Calculated properties

PdNbGe (P-62m, #189) was studied in DFT (PBEsol) (remark: doubtful), where its resistivity at 300 K equals 228.3 μΩ cm.
Within DFT (PBEsol), YPt2Al3 (P6/mmm) is found to have a resistivity at 300 K of 24.1 μΩ cm.
Within DFT (PBEsol), La2Si3 (Imm2, #44) (remark: doubtful) is found to have a resistivity at 300 K of 74.8 μΩ cm.
Within DFT (PBEsol), LaZn2Si2 (P4/mmm, #123) (fixed Mg2LaSi2 cell) is found to have a resistivity at 300 K of 40.2 μΩ cm.
Within DFT (PBEsol), LaSi2Al2 (I4/mmm, #139) is found to have a resistivity at 300 K of 22.7 μΩ cm.
Ni2RhSc3 (P4/mmm, #123) was studied in DFT (PBEsol), where its resistivity at 300 K equals 9.3 μΩ cm.
ZrAgAl2 (P4/mmm) was studied in DFT (PBEsol), where its resistivity at 300 K equals 13.0 μΩ cm.
TiSc4N4 (I4/m, #87) was studied in r2SCAN meta-GGA, where its resistivity at 300 K equals 31.1 μΩ cm.
fluorite-type Ga2Pt (Fm-3m, #225) was studied in DFT (PBEsol), where its resistivity at 300 K equals 11.3 μΩ cm. In the lab, it shows a resistivity of 19.05 μΩ cm (single crystal, 293 K, four-probe).
Within DFT (PBEsol), ZnAu4Hf (Cmmm, #65) is found to have a resistivity at 300 K of 22.3 μΩ cm.
Within r2SCAN meta-GGA, ZnAgMg (I4mm, #107) (fixed MgRhZn cell) is found to have a resistivity at 300 K of 4.4 μΩ cm.
Within DFT (PBEsol), Sc2S (P6_3/mmc, #194) (fixed Sc2Se cell) is found to have a resistivity at 300 K of 78.1 μΩ cm.